Crystal  Symmetry  Method  Remark  Result  measured
CoFe2Ni  P4/mmm, No. 123  PBE  -  elastic constant C44 104.4 GPa; largest spin moment on one atom 2.760 μB  -
BiGaMg4  R-3m, No. 166  PET-MAD-S 1.6 (machine-learned potential)  -  elastic constant C44 24.92 GPa  -
Hg4ZnS5  R3m  MACE-MPA-0 (machine-learned potential)  -  elastic constant C44 14.51 GPa  -
AlInS3  R-3, No. 148  SevenNet-0 (machine-learned potential)  -  elastic constant C44 9.96 GPa; Poisson's ratio (Hill average) 0.393; longitudinal speed of sound in a polycrystal 4.876 km/s; transverse speed of sound in a polycrystal 2.045 km/s; elastic Debye temperature 253.3 K  -
chalcopyrite silver gallium telluride  -  r2SCAN  -  elastic constant C44 25.29 GPa; Poisson's ratio (Hill average) 0.323; longitudinal speed of sound in a polycrystal 3.495 km/s; transverse speed of sound in a polycrystal 1.789 km/s; elastic Debye temperature 190.6 K  longitudinal speed of sound = 2.99 km/s, Debye temperature = 212 K (chalcopyrite)
InN2Sc  I41/amd, No. 141  MACE-MPA-0 (machine-learned potential)  -  elastic constant C44 127.2 GPa  -
Al2As5In5Sb2  R3m, No. 160  SevenNet-0 (machine-learned potential)  -  elastic constant C44 14.95 GPa; Poisson's ratio (Hill average) 0.335; Vickers hardness (empirical estimate) 2.488 GPa  -
Al2As5GaIn2  R3m, No. 160  PET-OMat-S (machine-learned potential)  -  elastic constant C44 28.09 GPa  -
Ge3SiSn2  P3m1, No. 156  PBEsol  -  elastic constant C44 32.91 GPa  -
OPtS  P3m1, No. 156  r²SCAN+rVV10  -  elastic constant C44 38.02 GPa  -
TaNbN2  P-6m2  PET-OMAD-S (machine-learned potential)  -  elastic constant C44 184.3 GPa; Poisson's ratio (Hill average) 0.239; longitudinal speed of sound in a polycrystal 6.926 km/s; transverse speed of sound in a polycrystal 4.057 km/s; elastic Debye temperature 608.5 K  -
Fe8Mo2TiW  P3m1, No. 156  PET-OMat-S (machine-learned potential)  -  elastic constant C44 77.40 GPa; highest zone-centre vibration of the computed cell 369.2 cm⁻¹; energy of mixing from TiMo3Fe8 and TiW3Fe8 in the P3m1 structure -1.663 meV/atom  -
GaInSe2  R3m, No. 160  PET-OMAD-S+D3(BJ) (machine-learned potential)  -  elastic constant C44 15.05 GPa; Poisson's ratio (Hill average) 0.264  -
LiMoNaO6Zr  R3, No. 146  MACE-MPA-0 (machine-learned potential)  -  elastic constant C44 48.58 GPa; highest zone-centre vibration of the computed cell 845.3 cm⁻¹; energy of mixing from Li2ZrMoO6 and Na2ZrMoO6 in the R3 structure 11.32 meV/atom; Poisson's ratio (Hill average) 0.274; longitudinal speed of sound in a polycrystal 6.122 km/s; transverse speed of sound in a polycrystal 3.415 km/s  -
ClLi4P  R-3m, No. 166  MACE-MPA-0+D3(BJ) (machine-learned potential)  -  elastic constant C44 12.87 GPa  -
K5Sb3Sr2  I4/mmm, No. 139  PBEsol  -  elastic constant C44 11.20 GPa  -
AlCu2Ni  F-43m, No. 216  r2SCAN  -  elastic constant C44 126.3 GPa; Poisson's ratio (Hill average) 0.377  -
Co3IrSi4  R3, No. 146  MACE-MPA-0 (machine-learned potential)  -  elastic constant C44 116.5 GPa; Poisson's ratio (Hill average) 0.301  -
I8MgZn3  P-3m1, No. 164  PET-MAD-S 1.6+D3(BJ) (machine-learned potential)  -  elastic constant C44 6.25 GPa; highest zone-centre vibration of the computed cell 232.6 cm⁻¹; energy of mixing from MgI2 and ZnI2 in the P-3m1 structure 2.531 meV/atom; Poisson's ratio (Hill average) 0.265  -
ClCuGaP  R3m, No. 160  SevenNet-l3i5+D3(BJ) (machine-learned potential)  -  elastic constant C44 20.14 GPa; Poisson's ratio (Hill average) 0.317; longitudinal speed of sound in a polycrystal 4.787 km/s; transverse speed of sound in a polycrystal 2.476 km/s; elastic Debye temperature 305.9 K  -
Co3Si5Zn  P3m1, No. 156  SevenNet-0 (machine-learned potential)  -  elastic constant C44 5.63 GPa  -
MoSeTe  P63mc, No. 186  PET-OMat-S+D3(BJ) (machine-learned potential)  -  elastic constant C44 17.85 GPa; Poisson's ratio (Hill average) 0.236  -
Ba2O8Pt3  R-3m, No. 166  SevenNet-0 (machine-learned potential)  -  elastic constant C44 14.85 GPa; highest zone-centre vibration of the computed cell 560.5 cm⁻¹; Poisson's ratio (Hill average) 0.400; longitudinal speed of sound in a polycrystal 3.888 km/s; transverse speed of sound in a polycrystal 1.588 km/s; elastic Debye temperature 212.2 K  -
In3Pt2Sn  R3m, No. 160  PET-OMAD-S (machine-learned potential)  -  elastic constant C44 26.53 GPa  -
O2PtRb3  P42/mnm, No. 136  PBE  doubtful  elastic constant C44 4.68 GPa; Poisson's ratio (Hill average) 0.343; longitudinal speed of sound in a polycrystal 2.803 km/s; transverse speed of sound in a polycrystal 1.371 km/s; elastic Debye temperature 153.9 K  -
HfMoN2  P-6, No. 174  PET-OMat-S (machine-learned potential)  -  elastic constant C44 147.1 GPa; Poisson's ratio (Hill average) 0.289  -
Rb2SBr3I3  R3m  PET-MAD-S 1.6 (machine-learned potential)  -  elastic constant C44 6.24 GPa; highest zone-centre vibration of the computed cell 280.0 cm⁻¹; Poisson's ratio (Hill average) 0.258; longitudinal speed of sound in a polycrystal 2.286 km/s; transverse speed of sound in a polycrystal 1.305 km/s; elastic Debye temperature 130.5 K  -
WMoN2  P3m1  PET-OMat-S (machine-learned potential)  -  elastic constant C44 43.37 GPa  -
C2GeSi2Sn  P3m1, No. 156  MACE-MPA-0 (machine-learned potential)  -  elastic constant C44 45.52 GPa  -
CdPb3S4  R-3m, No. 166  PET-OMat-S (machine-learned potential)  -  elastic constant C44 25.98 GPa; Poisson's ratio (Hill average) 0.341; longitudinal speed of sound in a polycrystal 3.412 km/s; transverse speed of sound in a polycrystal 1.678 km/s; elastic Debye temperature 190.8 K  -
Hg2SSe  P3m1, No. 156  Stillinger-Weber (force field)  -  elastic constant C44 19.19 GPa; Poisson's ratio (Hill average) 0.340; longitudinal speed of sound in a polycrystal 3.314 km/s; transverse speed of sound in a polycrystal 1.631 km/s; elastic Debye temperature 182.8 K  -
NiPtRu2  P4mm, No. 99  MACE-MPA-0 (machine-learned potential)  -  elastic constant C44 148.4 GPa; Poisson's ratio (Hill average) 0.267; longitudinal speed of sound in a polycrystal 5.366 km/s; transverse speed of sound in a polycrystal 3.026 km/s; elastic Debye temperature 418.8 K  -